BiCuInSe4 (C2/m) by r2SCAN+rVV10 => volume 25.3 Å³ per atom
AuAl2TiS5 (Pc) by r2SCAN+rVV10 => volume 19.2 Å³ per atom
La2ScN3 (C2/m) by r2SCAN => volume 16.3 Å³ per atom
FeCoAg2 (I4/mmm) by r2SCAN => volume 14.6 Å³ per atom
BaBiCuF7 (P21/c) by r2SCAN => volume 14.6 Å³ per atom
Al2SnO5 (Cmcm) by r2SCAN+rVV10 => volume 10.9 Å³ per atom
Pd2Ir2S5 (P1) by r2SCAN+rVV10 => volume 16.6 Å³ per atom
Au3GaO4 (P-1) by r2SCAN => volume 13.5 Å³ per atom
Sr2SnTcO6 (P21/c) by HSE06 => volume 12.7 Å³ per atom
Pd5Te3 (Pmmn) by r2SCAN+rVV10 => volume 19.9 Å³ per atom
BiRuF7 (Pnnm), spin polarisation off by r2SCAN+rVV10 => volume 13.8 Å³ per atom
Nb (Im-3m) by r2SCAN => volume 18.0 Å³ per atom [observed: volume 18.07 Å³/atom (diffraction)]
CoGaNbO6 (P321) by r2SCAN+U => volume 9.9 Å³ per atom
Cu3Nb2N3S (P1) by r2SCAN+rVV10 => volume 11.9 Å³ per atom
Zr11VO24 (P1) by r2SCAN+U => volume 11.7 Å³ per atom
SiTeSe (I41/acd) by r2SCAN+rVV10 => volume 30.2 Å³ per atom